{"compound": "tetragonal BaPbSr2Hf4O12", "space_group": "I4/mmm", "method": "r2SCAN", "theoretical band gap [eV]": 4.1}
{"compound": "rhombohedral Cd2SeTe", "space_group": "R3m", "system": "biaxially strained by -1.5% in the (0001) plane", "method": "vdW-DF2", "lowest optical phonon at the zone centre (negative if imaginary) [cm⁻¹]": 31.41}
{"compound": "orthorhombic BiInS2Te", "space_group": "Imm2", "system": "at 1 GPa", "method": "r²SCAN+D4", "volume [Å³ per atom]": 31}
{"compound": "orthorhombic TiNiGeSi", "space_group": "Pmn21", "method": "PET-OMAD-S (machine-learned potential)", "volume [Å³ per atom]": 13}
{"compound": "ZrTaN2", "space_group": "P-6", "method": "SevenNet-l3i5 (machine-learned potential)", "bulk modulus [GPa]": 271}
{"compound": "cubic NbTa intermetallic", "space_group": "Pm-3m", "method": "PBE", "density of states within about 0.2 eV of the Fermi level [states/eV per atom]": 1.504, "mean Fermi velocity [10⁵ m/s]": 5.250, "shear modulus (Hill average) [GPa]": 49.25, "Young's modulus (Hill average) [GPa]": 135.6, "elastic constant C11 [GPa]": 254.1, "elastic constant C12 [GPa]": 147.1}
{"compound": "orthorhombic BaSrZr2O6 (barium strontium zirconium oxide)", "space_group": "Imm2", "system": "(010)-plane biaxial strain: -3%, cell clamped out of plane", "method": "rigid-ion Morse (force field)", "energy relative to the unstrained cell [meV/atom]": 40.41, "mean in-plane stress, positive in tension [GPa]": -16.22}
{"compound": "monoclinic RuCoNi2Si8 (ruthenium cobalt nickel silicide)", "space_group": "Cm", "system": "strained +1.8% in shear between [100] and [010]", "method": "PBE", "density of states within about 0.4 eV of the Fermi level [states/eV per atom]": 0.290, "energy relative to the unstrained cell [meV/atom]": 0.587, "shear stress [GPa]": 0.771}
{"compound": "PrCuMnBi2", "space_group": "P4/nmm", "method": "PBE", "formation energy [eV per atom]": -0.1}
{"compound": "orthorhombic Pb2HfZrO6 (lead hafnium zirconium oxide)", "space_group": "Pmm2", "method": "SevenNet-0 (machine-learned potential)", "formation energy [eV per atom]": -2.5}
{"compound": "SnSi2", "space_group": "P3m1", "method": "PBEsol", "formation energy [eV per atom]": 0.1}
{"compound": "hexagonal BN", "space_group": "P-6m2", "system": "biaxially strained by +3% in the (0001) plane", "method": "rev-vdW-DF2", "remark": "without LO-TO splitting", "highest zone-center phonon frequency [cm⁻¹]": 1187, "measured": "unstrained BN (hexagonal, AA' stacking, P63/mmc): highest zone-centre phonon 1366 cm⁻¹ (Raman spectroscopy)"}
{"compound": "C40 CrSi2", "space_group": "P6222", "system": "uniaxial strain ε = +1% along [0001]", "method": "PBEsol", "remark": "without LO-TO splitting", "highest zone-center phonon frequency [cm⁻¹]": 476, "measured": "unstrained CrSi2 (P6422): highest zone-centre phonon 456 cm⁻¹ (single crystal, 295 K, circularly polarised Raman)"}
{"compound": "sphalerite-type CdSe", "method": "PBE", "shear modulus (Hill average) [GPa]": 14.98, "Young's modulus (Hill average) [GPa]": 40.42, "elastic constant C11 [GPa]": 56.31, "elastic constant C12 [GPa]": 38.91, "elastic constant C44 [GPa]": 21.55, "measured": "CdSe (F-43m): Young's modulus 53 GPa (film, on GaSb (211)B substrate, nanoindentation); CdSe (P63mc): shear modulus 15.3 GPa"}
{"compound": "HfSnSi2O8", "space_group": "Pm", "system": "+3% biaxial strain in the (001) plane, other dimensions held", "method": "AM05", "mean electron effective mass [electron masses]": 0.35}
{"compound": "rhombohedral CdZn2Al2O6 (cadmium zinc aluminum oxide)", "space_group": "R3m", "method": "r2SCAN", "theoretical smallest direct gap [eV]": 1.062}
{"compound": "orthorhombic Pb2TiSnO6 (lead titanium tin oxide)", "space_group": "Amm2", "method": "PBEsol", "mean electron effective mass [electron masses]": 1.13}
{"compound": "rhombohedral GeSi3", "space_group": "R3m", "system": "biaxially strained by -1% in the (0001) plane", "method": "GFN1-xTB (tight binding)", "energy relative to the unstrained cell [meV/atom]": 2.508, "mean in-plane stress, positive in tension [GPa]": -1.802}
{"compound": "orthorhombic HfTiGe2 (hafnium titanium germanide)", "space_group": "Cmmm", "system": "uniaxial strain ε = +3% along [010]", "method": "vdW-DF-C09", "volume [Å³ per atom]": 18}
{"compound": "TaNbMo2S8", "space_group": "Imm2", "system": "+1% biaxial strain in the (010) plane", "method": "rev-vdW-DF2", "remark": "doubtful", "density of states within about 0.4 eV of the Fermi level [states/eV per atom]": 0.348}
{"compound": "monoclinic SnGeSi4N8", "space_group": "Pm", "method": "PBE", "remark": "doubtful", "hole mass (harmonic mean over directions) [m_e]": 1.454}
{"compound": "tetragonal rutile VO2", "method": "LDA+U", "remark": "doubtful: it includes the strain energy of another functional's geometry", "energy relative to the I4/m structure [meV/atom]": -83.86}
{"compound": "In3NAsSb", "space_group": "P3m1", "system": "at 1 GPa", "method": "r2SCAN", "volume [Å³ per atom]": 25}
{"compound": "MgInTe2I", "space_group": "P2/m", "method": "PBEsol", "density [g/cm³]": 5.393, "mean distance to the nearest neighbour [Å]": 2.865, "lattice constant a [Å]": 4.409, "lattice constant b [Å]": 4.145, "lattice constant c [Å]": 8.923, "β of the conventional cell [°]": 100.2}